Calculated properties

tin monosulfide (Pnma), start: HSE06
functional: G0W0@HSE06
lowest direct QP gap from one-shot GW starting from HSE06: 1.17 eV
difference between the lowest direct and fundamental band gaps (E_dir − Eg) from G₀W₀ on top of HSE06: 0.51 eV
expt.: smallest direct gap = 1.28 eV (orthorhombic puckered-layer (Pmcn), 300 K, polarized reflection/transmission)